AgLaPdPtAl2 (P2/c), 2 + 2 superlattice by optB88-vdW (remark: doubtful: it includes the strain energy of another functional's geometry) => formation energy -0.82 eV/atom
Al2Pt2Co (Imm2, #44) by r²SCAN => density of states within about 0.4 eV of the Fermi level 0.637 states/eV per atom
A15 SnV3 (Pm-3n, #223) by rVV10 => density of states within about 0.4 eV of the Fermi level 1.389 states/eV per atom
ErHCl, 2D sheet, bilayer, parallel stacking, Cl over H by rVV10 => density of states within about 0.2 eV of the Fermi level 2.434 states/eV per atom, spin polarisation near the Fermi level -93.78 %, largest spin moment on one atom 2.540 μB, binding energy of the two layers 0.264 J/m²
RhMn3Ti4 (P4/mmm, #123) by PBEsol => formation energy -0.47 eV/atom
Nb4FeCu (P4/nbm), 1 + 1 superlattice by LAK => calculated band gap 0.00 eV
ordered Ba0.5Sr0.5At2 (P-3m1, #164), SL with (m, n) = (1, 1) by HSE06+D3 => calculated band gap 3.80 eV
InAuAgBa2 (Pmmm, #47), SL with (m, n) = (1, 1) by PET-MAD-S 1.6 (machine-learned potential) => shear modulus (Hill average) 14.30 GPa, Young's modulus (Hill average) 37.70 GPa, Poisson's ratio (Hill average) 0.318, longitudinal speed of sound in a polycrystal 2.697 km/s, transverse speed of sound in a polycrystal 1.394 km/s, elastic Debye temperature 147.4 K
wurtzite HgTe (P63mc) by Stillinger-Weber (force field) => bulk modulus 42 GPa; vs expt.: HgTe (F-43m): bulk modulus 45.5 GPa
MnCrAsP (P2_1, #4), SL with (m, n) = (2, 2) by PBEsol => formation energy -0.47 eV/atom
GaLaSe2 (Pmn2_1, #31) by vdW-DF-cx (remark: doubtful: it includes the strain energy of another functional's geometry) => formation energy -1.46 eV/atom
ordered GeAs0.5P0.5 (Amm2, #38), SL with (m, n) = (3, 3) by r²SCAN (remark: doubtful: the k-mesh, or the interpolation on it, may be too coarse) => density of states within about 0.4 eV of the Fermi level 0.212 states/eV per atom
CaSrRb2As2 (P-4m2, #115) by PBEsol => volume 36.3 Å³/atom
NiRh2ScB (P4/mmm, #123) by SevenNet-0 (machine-learned potential) => formation energy -0.71 eV/atom
AgAl (P-6m2, #187), SL with (m, n) = (3, 3) by PBEsol => bulk modulus 100 GPa
HgZnMg4As4 (P3m1, #156), SL with (m, n) = (1, 1) by PBEsol => shear modulus (Hill average) 26.37 GPa, Young's modulus (Hill average) 69.05 GPa, elastic constant C11 104.1 GPa, elastic constant C12 49.37 GPa, elastic constant C13 34.22 GPa, elastic constant C33 100.5 GPa
PbPtPdYb (P4/mmm, #123), SL with (m, n) = (1, 1) by r²SCAN => lattice constant a 4.320 Å
TaNb2Ge2 (P4/mbm) by PBEsol => calculated band gap 0.00 eV
Pd2TeSeS2 (P2_1, #4), SL with (m, n) = (2, 2) by PBEsol => volume 21.7 Å³/atom
GaAlCu3NiHf2 (P3m1, #156), SL with (m, n) = (1, 1) by r²SCAN => density of states within about 0.4 eV of the Fermi level 0.418 states/eV per atom
SnPbCdZnK4 (Cm, #8) by optB88-vdW (remark: doubtful: it includes the strain energy of another functional's geometry) => formation energy -0.26 eV/atom
Pt4Zr4SiGe3 (Pm, #6) by r²SCAN => mean distance from Zr to its 15 nearest neighbours 3.094 Å
SnVO4 (Cmmm, #65), SL with (m, n) = (1, 1) by LAK => net magnetic moment 0.17 μB/atom
Ba2HFI2 (P2_1/m, #11), SL with (m, n) = (2, 2) by LDA => volume 26.8 Å³/atom
ScSbIn2O6 (R3, #146), SL with (m, n) = (1, 1) by HSE06 => calculated band gap 3.09 eV
Cu2C2N2SeS (Pm, #6), SL with (m, n) = (1, 1) by revTPSS => hole mass (harmonic mean over directions) 0.652 m_e
GaAlPtNiZr8 (P4, #75), SL with (m, n) = (2, 2) by SevenNet-l3i5 (machine-learned potential) => volume 20.3 Å³/atom
Ag4Pd (Immm, #71) by r²SCAN => density 10.68 g/cm³, mean distance to the nearest neighbour 2.835 Å, lattice constant a 2.887 Å, lattice constant b 4.035 Å, lattice constant c 14.37 Å, mean distance from Ag to its 12 nearest neighbours 2.875 Å
Au5Ag5Pt2 (Pmmm, #47), SL with (m, n) = (1, 1) by PBEsol => density of states within about 0.4 eV of the Fermi level 0.375 states/eV per atom
B2 RuV (Pm-3m, #221) by RPA@PBEsol (remark: doubtful: it includes the strain energy of another functional's geometry) => formation energy -0.27 eV/atom
ordered Al0.5Ga0.5N (P-4m2, #115), SL with (m, n) = (2, 2) by PBEsol => mean electronic relative permittivity 5.190, long-wavelength refractive index (mean over directions) 2.278, birefringence (extraordinary less ordinary index) -0.004; vs expt.: Al0.5Ga0.5N (alloy, P63mc): electronic permittivity 4.4 (film, in the basal plane, infrared ellipsometry)
ZnMnZr2 (P4/mmm, #123) by r²SCAN => density 7.266 g/cm³, mean distance to the nearest neighbour 2.790 Å, lattice constant a 3.251 Å, lattice constant c 6.547 Å, mean distance from Mn to its 8 nearest neighbours 2.757 Å